Simulation summary

According to r2SCAN, La5Ir2In in I4/mcm, tetragonal has an unscreened plasma frequency of 2.41 eV, a Fermi-surface rms average of vF of 2.58 ×10⁵ m/s, a ρ·λ of 24.6 ×10⁻¹⁶ Ω m², an ωp,min of 1.90 eV, a maximum plasma energy ħω_p of 2.62 eV and an electrical resistivity times electron mean free path (ρ·λ) for transport along the best axis of 21.2 ×10⁻¹⁶ Ω m².
At the r2SCAN level, V12AlSn2Sb in Pmmm, orthorhombic shows an unscreened plasma frequency of 1.85 eV, a Fermi-surface rms average of vF of 1.37 ×10⁵ m/s, a ρ·λ of 21.1 ×10⁻¹⁶ Ω m², an ωp,min of 1.77 eV, a maximum plasma energy ħω_p of 1.93 eV and an electrical resistivity times electron mean free path (ρ·λ) for transport along the best axis of 20.0 ×10⁻¹⁶ Ω m².
According to r2SCAN, Ac3Al4Si6 in P-3m1 has an unscreened plasma frequency of 3.94 eV, a Fermi-surface rms average of vF of 6.57 ×10⁵ m/s, a ρ·λ of 22.5 ×10⁻¹⁶ Ω m², an ωp,min of 1.01 eV, a maximum plasma energy ħω_p of 4.77 eV and an electrical resistivity times electron mean free path (ρ·λ) for transport along the best axis of 15.5 ×10⁻¹⁶ Ω m².
According to r2SCAN, Cu2PdSn in Pmmn, orthorhombic has an unscreened plasma frequency of 6.95 eV, a Fermi-surface rms average of vF of 8.86 ×10⁵ m/s, a ρ·λ of 9.52 ×10⁻¹⁶ Ω m², an ωp,min of 6.23 eV, a maximum plasma energy ħω_p of 7.96 eV and an electrical resistivity times electron mean free path (ρ·λ) for transport along the best axis of 7.64 ×10⁻¹⁶ Ω m².
At the r2SCAN level, MnZn13 in C2/m shows an unscreened plasma frequency of 5.23 eV, a Fermi-surface rms average of vF of 8.18 ×10⁵ m/s, a ρ·λ of 15.6 ×10⁻¹⁶ Ω m², an ωp,min of 4.36 eV, a maximum plasma energy ħω_p of 6.43 eV and an electrical resistivity times electron mean free path (ρ·λ) for transport along the best axis of 10.7 ×10⁻¹⁶ Ω m².
At the r2SCAN level, CaScMg2Pd4 in R-3m shows an unscreened plasma frequency of 5.69 eV, a Fermi-surface rms average of vF of 7.33 ×10⁵ m/s, a ρ·λ of 11.4 ×10⁻¹⁶ Ω m², an ωp,min of 5.19 eV, a maximum plasma energy ħω_p of 5.92 eV and an electrical resistivity times electron mean free path (ρ·λ) for transport along the best axis of 10.6 ×10⁻¹⁶ Ω m².
According to r2SCAN, CaMg2Ni2 in I4/mmm, tetragonal has an unscreened plasma frequency of 4.55 eV, a Fermi-surface rms average of vF of 5.55 ×10⁵ m/s, a ρ·λ of 14.0 ×10⁻¹⁶ Ω m², an ωp,min of 4.14 eV, a maximum plasma energy ħω_p of 5.29 eV and an electrical resistivity times electron mean free path (ρ·λ) for transport along the best axis of 9.74 ×10⁻¹⁶ Ω m².
Experiment gives Sr2RuO4 (I4/mmm) a plasma energy of 3.4 eV (in the basal plane, 290 K, reflectivity and ellipsometry). At the r2SCAN level, layered perovskite Sr2RuO4 in I4/mmm shows an unscreened plasma frequency of 2.50 eV, a Fermi-surface rms average of vF of 3.94 ×10⁵ m/s, a ρ·λ of 33.0 ×10⁻¹⁶ Ω m², an ωp,min of 0.53 eV, a maximum plasma energy ħω_p of 3.04 eV and an electrical resistivity times electron mean free path (ρ·λ) for transport along the best axis of 22.5 ×10⁻¹⁶ Ω m².
When LuB12 (Fm-3m) is measured, the plasma energy is 4.9 eV (fit to optical spectra). According to r2SCAN, LuB12 in Fm-3m, cubic has an unscreened plasma frequency of 5.42 eV, a Fermi-surface rms average of vF of 10.9 ×10⁵ m/s and a ρ·λ of 18.3 ×10⁻¹⁶ Ω m².
According to r2SCAN, MgZr4Ru5 in P4/mmm, tetragonal has an unscreened plasma frequency of 4.82 eV, a Fermi-surface rms average of vF of 6.42 ×10⁵ m/s, a ρ·λ of 14.7 ×10⁻¹⁶ Ω m², an ωp,min of 4.45 eV, a maximum plasma energy ħω_p of 4.99 eV and an electrical resistivity times electron mean free path (ρ·λ) for transport along the best axis of 13.8 ×10⁻¹⁶ Ω m².
According to r2SCAN, Nb5Zn in P4/mmm has an unscreened plasma frequency of 5.47 eV, a Fermi-surface rms average of vF of 4.55 ×10⁵ m/s, a ρ·λ of 8.13 ×10⁻¹⁶ Ω m², an ωp,min of 4.21 eV, a maximum plasma energy ħω_p of 6.00 eV and an electrical resistivity times electron mean free path (ρ·λ) for transport along the best axis of 6.77 ×10⁻¹⁶ Ω m².
According to r2SCAN, Sc3Ru2RhAl3 in P-62m, hexagonal has an unscreened plasma frequency of 3.18 eV, a Fermi-surface rms average of vF of 3.01 ×10⁵ m/s, a ρ·λ of 16.3 ×10⁻¹⁶ Ω m², an ωp,min of 3.00 eV, a maximum plasma energy ħω_p of 3.50 eV and an electrical resistivity times electron mean free path (ρ·λ) for transport along the best axis of 12.6 ×10⁻¹⁶ Ω m².
According to r2SCAN, Y2Ni3AgSi4 in P-4m2, tetragonal has an unscreened plasma frequency of 4.96 eV, a Fermi-surface rms average of vF of 6.35 ×10⁵ m/s, a ρ·λ of 12.9 ×10⁻¹⁶ Ω m², an ωp,min of 3.99 eV, a maximum plasma energy ħω_p of 5.38 eV and an electrical resistivity times electron mean free path (ρ·λ) for transport along the best axis of 10.8 ×10⁻¹⁶ Ω m².
At the r²SCAN+rVV10 level, La5SbSe4 in I4/mmm shows an unscreened plasma frequency of 4.29 eV, a Fermi-surface rms average of vF of 6.39 ×10⁵ m/s, a ρ·λ of 17.9 ×10⁻¹⁶ Ω m², an ωp,min of 4.10 eV, a maximum plasma energy ħω_p of 4.38 eV and an electrical resistivity times electron mean free path (ρ·λ) for transport along the best axis of 16.6 ×10⁻¹⁶ Ω m².
According to r2SCAN, NiPdPtAl in Pmmm, orthorhombic has an unscreened plasma frequency of 4.56 eV, a Fermi-surface rms average of vF of 4.42 ×10⁵ m/s, a ρ·λ of 12.2 ×10⁻¹⁶ Ω m², an ωp,min of 4.16 eV, a maximum plasma energy ħω_p of 5.18 eV and an electrical resistivity times electron mean free path (ρ·λ) for transport along the best axis of 9.95 ×10⁻¹⁶ Ω m².
At the r2SCAN level, Mg2Co3P in P6_3/mmc, hexagonal shows an unscreened plasma frequency of 2.51 eV, a Fermi-surface rms average of vF of 2.81 ×10⁵ m/s, a ρ·λ of 23.4 ×10⁻¹⁶ Ω m², an ωp,min of 2.35 eV, a maximum plasma energy ħω_p of 2.80 eV and an electrical resistivity times electron mean free path (ρ·λ) for transport along the best axis of 18.6 ×10⁻¹⁶ Ω m².
At the r²SCAN+rVV10 level, Ba2Sc2Sb2P in I4/mmm shows an unscreened plasma frequency of 2.03 eV, a Fermi-surface rms average of vF of 2.34 ×10⁵ m/s, a ρ·λ of 32.9 ×10⁻¹⁶ Ω m², an ωp,min of 1.26 eV, a maximum plasma energy ħω_p of 2.33 eV and an electrical resistivity times electron mean free path (ρ·λ) for transport along the best axis of 26.7 ×10⁻¹⁶ Ω m².
At the r2SCAN level, AuGeTe in Pca2_1, orthorhombic shows an unscreened plasma frequency of 3.86 eV, a Fermi-surface rms average of vF of 5.34 ×10⁵ m/s, a ρ·λ of 19.3 ×10⁻¹⁶ Ω m², an ωp,min of 3.59 eV, a maximum plasma energy ħω_p of 4.03 eV and an electrical resistivity times electron mean free path (ρ·λ) for transport along the best axis of 18.1 ×10⁻¹⁶ Ω m².
At the r2SCAN level, Pd2ZnAl6 in C2/m shows an unscreened plasma frequency of 5.09 eV, a Fermi-surface rms average of vF of 7.22 ×10⁵ m/s, a ρ·λ of 14.9 ×10⁻¹⁶ Ω m², an ωp,min of 4.70 eV, a maximum plasma energy ħω_p of 5.36 eV and an electrical resistivity times electron mean free path (ρ·λ) for transport along the best axis of 13.3 ×10⁻¹⁶ Ω m².
At the r²SCAN+rVV10 level, Ti2TeS3 in Pm, monoclinic shows an unscreened plasma frequency of 1.43 eV, a Fermi-surface rms average of vF of 2.66 ×10⁵ m/s, a ρ·λ of 72.1 ×10⁻¹⁶ Ω m², an ωp,min of 0.52 eV, a maximum plasma energy ħω_p of 1.95 eV and an electrical resistivity times electron mean free path (ρ·λ) for transport along the best axis of 45.4 ×10⁻¹⁶ Ω m².
According to r2SCAN, Ca2AuSn in Fm-3m, cubic has an unscreened plasma frequency of 4.90 eV, a Fermi-surface rms average of vF of 7.53 ×10⁵ m/s and a ρ·λ of 16.2 ×10⁻¹⁶ Ω m².
According to r2SCAN, Fe3Pd6Au in P21/m has an unscreened plasma frequency of 4.30 eV, a Fermi-surface rms average of vF of 4.49 ×10⁵ m/s, a ρ·λ of 17.3 ×10⁻¹⁶ Ω m², an ωp,min of 4.04 eV, a maximum plasma energy ħω_p of 4.49 eV and an electrical resistivity times electron mean free path (ρ·λ) for transport along the best axis of 15.5 ×10⁻¹⁶ Ω m².
According to r2SCAN, Sc3MgIn4 in I4/mmm, tetragonal has an unscreened plasma frequency of 4.03 eV, a Fermi-surface rms average of vF of 5.32 ×10⁵ m/s, a ρ·λ of 17.8 ×10⁻¹⁶ Ω m², an ωp,min of 3.61 eV, a maximum plasma energy ħω_p of 4.22 eV and an electrical resistivity times electron mean free path (ρ·λ) for transport along the best axis of 16.0 ×10⁻¹⁶ Ω m².
According to r2SCAN, NiRhIrPd in P4mm, tetragonal has an unscreened plasma frequency of 5.38 eV, a Fermi-surface rms average of vF of 3.93 ×10⁵ m/s, a ρ·λ of 7.19 ×10⁻¹⁶ Ω m², an ωp,min of 4.28 eV, a maximum plasma energy ħω_p of 5.85 eV and an electrical resistivity times electron mean free path (ρ·λ) for transport along the best axis of 5.84 ×10⁻¹⁶ Ω m².